Within HSE, Ge2S3 (space group Pnma) is found to have a calculated electronic band gap of 1.0 eV.
Within MACE-MPA-0 (machine-learned potential), Pb5Hg2Se2Te5 (space group R3m) is found to have a lowest q = 0 optical phonon frequency ν_opt (minus sign if imaginary) of -26.91 cm⁻¹.
Within revTPSS, SnGePb₈ (space group #44) is found to have a formation energy of 0.4 eV per atom.
Zr₂FeAl₃ (space group #194) was studied in DFT-LDA (remark: not the ground state; doubtful), where its net magnetization equals 0.0 μ_B/atom.
Within HSE06+D3(BJ), Pt3TiTeSe7 (space group Cm) (+1.6% biaxial strain in the (001) plane) is found to have a mean density of states in a window of roughly ±0.4 eV centred on EF of 0.061 states/eV per atom.
When Nb2C (Mo2C type, hexagonal, P63/mmc) is measured, the formation enthalpy is -190 kJ/mol (298 K). Within GGA-PBEsol, Nb2C (space group Pnnm) is found to have a formation energy of -0.6 eV per atom.
As measured, InY (Pm-3m) has a volume of 27.65 Å³/atom (diffraction). CsCl-type InY was studied in r²SCAN, where its volume equals 26 Å3/atom.
RbSbSeTe (space group #160) was studied in RPA@r2SCAN, where its formation energy equals -0.7 eV per atom.
Within PET-OMat-S+D3(BJ) (machine-learned potential), Ca2LaInS4 (space group Imma) (Imma order with 62% unlike pairs) is found to have a volume of 25 Å3/atom.
In experiments on unstrained PbO2 (P42/mnm), the volume is 13.87 Å³/atom (diffraction). Within GGA-PBEsol, PbO₂ (lead(IV) oxide) (space group #62) (+1.5% biaxial strain in the (010) plane) is found to have a volume of 14 Å3/atom.
Sn2HfS4Se2 (space group C2/m) (on the lattice of Sn2PtS4Se2) was studied in GGA-PBEsol, where its mean density of states in a window of roughly ±0.2 eV centred on EF equals 0.085 states/eV per atom.
Re₂Se₃Te (space group #156) was studied in PET-OMat-S (machine-learned potential) (remark: doubtful: it includes the strain energy of another functional's geometry), where its formation energy equals 0.0 eV per atom.
AgPt₇ (space group #166) (at 5 GPa) was studied in GGA-PBEsol, where its mean density of states in a window of roughly ±0.2 eV centred on EF equals 1.508 states/eV per atom.
Zn₂SnPbW₂O₁₂ (space group #147) was studied in GGA-PBEsol, where its volumetric mass density equals 8.099 g/cm3, its average nearest-neighbor distance equals 1.962 angstrom, its lattice parameter a equals 5.125 angstrom, its length of lattice vector c equals 9.159 angstrom and its average nearest-neighbor distance at the 6-coordinate Pb site equals 2.196 angstrom.
FeCoPtNi (space group #47) (+1% biaxial strain in the (001) plane, other dimensions held) was studied in GGA-PBEsol (remark: doubtful), where its mean Fermi velocity ⟨vF⟩ equals 3.549 10⁵ m/s and its E_strain equals 3.662 meV atom⁻¹.
Within MS-B86bl, SrPdZnAs2 (space group I-4m2) is found to have a mean density of states in a window of roughly ±0.2 eV centred on EF of 0.446 states/eV per atom.
PtAg3 (space group I4/mmm) was studied in PET-OMAD-S (machine-learned potential), where its bulk modulus B0 equals 143 GPa.
Within r²SCAN, TiNbMo₆ (space group #123) (+4.5% shear strain between [110] and [001]) is found to have a mean density of states in a window of roughly ±0.2 eV centred on EF of 0.575 states/eV per atom, an E_strain of 6.936 meV atom⁻¹ and a τ_shear of 3.011 GPa.
Ru4FeAl3 (space group P4/mmm) (-1.5% uniaxial strain along [001]) was studied in GGA-PBEsol, where its net magnetization equals 0.0 μ_B/atom.
Within PET-OMat-S (machine-learned potential), NbMoCN (space group #156) is found to have a lowest q = 0 optical phonon frequency ν_opt (minus sign if imaginary) of 116.8 cm⁻¹.
Within PET-OMat-S (machine-learned potential), LaMn₂GeSi (space group #107) is found to have a formation energy of -0.5 eV per atom.
Measurements on unstrained Mo3C2 (phase not stated) find a band gap of 0 eV (metallic, no gap). Mo3C2 (space group P4/mbm) (on the lattice of Mo3B2) was studied in r²SCAN, where its calculated electronic band gap equals 0.0 eV.
Within HSE, Mn₄VPtC₂ (space group #71) is found to have a calculated electronic band gap of 0.0 eV.
Within RPA@r2SCAN, D022 niobium trialuminide is found to have an energy relative to the Pm3̄m phase of -184.5 meV atom⁻¹.
Ru₂NiCuAl₂ (space group #99) (at 20 GPa) was studied in r²SCAN, where its volume equals 12 Å3/atom.
TiIr2 (space group Cmcm) was studied in r²SCAN, where its mean density of states in a window of roughly ±0.2 eV centred on EF equals 0.931 states/eV per atom.
Within r²SCAN, Cr₂Co₃Ir₃ (space group #69) (remark: doubtful) is found to have a lattice parameter a of 7.221 angstrom, a unit-cell parameter b of 7.492 angstrom, a length of lattice vector c of 7.556 angstrom, a volumetric mass density of 13.93 g/cm3 and an average nearest-neighbor distance of 2.601 angstrom.
BeZn3Se2Te2 (space group Pmm2) was studied in SG4, where its imaginary refractive index (193 nm) equals 2.512.
tetragonal lutetium pyrogermanate was studied in GGA-PBEsol, where its electron effective mass m* equals 0.39 m_e.
AgCo₃Al₄ (space group #123) was studied in MS-B86bl, where its volume equals 13 Å3/atom.
As measured, CuNb2O6 (Pbcn) has a volume of 11.26 Å³/atom (diffraction). Within GGA-PBEsol, CuNb₂O₆ (copper niobate) (space group #12) (remark: not the ground state) is found to have a volume of 12 Å3/atom.
Within rVV10, C₄Br₄S₃ (space group #2) is found to have a calculated electronic band gap of 1.0 eV.